Crystal; Space group; Method; Result; measured
La5Y3P8; R-3m, no. 166; r2SCAN+rVV10; "real part ε_1 of the complex permittivity for 633 nm light 8.1; absorptive part ε_2 of the complex permittivity for 633 nm light 8.9"; -
Ni2RhZn6; P-3m1; DFT-r2SCAN; DOS at the Fermi level 0.49 per eV per atom; -
C12H24N6O6S4; P-1, no. 2; r2SCAN+rVV10; "H–N nearest-neighbor distance 1.02 Å; C–H nearest-neighbor distance 1.08 Å; C–N nearest-neighbor distance 1.33 Å; d_NN(C–C) 1.36 Å; O–S nearest-neighbor distance 1.47 Å; C–S nearest-neighbor distance 1.73 Å"; -
spinel Li2NiMn3O8; -; r2SCAN+U; "main component V_zz of the EFG tensor at Li 0.048 ×10²¹ V/m²; asymmetry parameter η of the Li EFG tensor 0.00; magnitude of the Li quadrupole coupling constant 0.046 MHz; highest Li NQR frequency 0.023 MHz; main component V_zz of the EFG tensor at Ni -1.26 ×10²¹ V/m²; asymmetry parameter η of the Ni EFG tensor 0.00"; -
Sc5Pd3; P63/mcm, no. 193; DFT-r2SCAN; "imaginary dielectric function ε_2 (interband only) at 3 eV 8.4; imaginary dielectric function ε_2 (interband only) at 5 eV 7.2"; -
BiMnCl6; C2, no. 5; DFT-HSE06; magnitude of the largest Mn magnetic moment within atomic spheres 3.73 μ_B; -
CsLiSr2I6; R3; r2SCAN+rVV10; atomic volume 45.0 Å^3/atom; -
Cu2ZnSnS4; P-42c, no. 112; DFT-r2SCAN; "Pugh's ductility index (B/G) 2.41; v_l 5.10 km s⁻¹; shear sound velocity 2.64 km s⁻¹; Debye-averaged speed of sound 2.95 km s⁻¹; θ_D 325 K; minimum lattice contribution to the thermal conductivity 0.79 W/(m·K)"; Cu2ZnSnS4 (I-4): Debye temperature 302 K (single crystal, calorimetric, heat capacity below 7 K)
Tl2RuCl2F4; P-1, no. 2; r2SCAN shifted to the HSE06 gap; "RI at 589 nm (59° from the c axis) 1.66; n(589 nm) at 6° from the b axis 1.86; index of refraction at 589 nm along a principal axis tilted 21° from a 1.90"; -
Nb2CuZn; P4/mmm, no. 123; DFT-r2SCAN; atomic volume 15.3 Å^3/atom; -
CrRuP; Pnma; DFT-r2SCAN; atomic volume 13.3 Å^3/atom; -
Zr4NiAu; P4/mcc; DFT-r2SCAN; DOS at the Fermi level 0.89 per eV per atom; -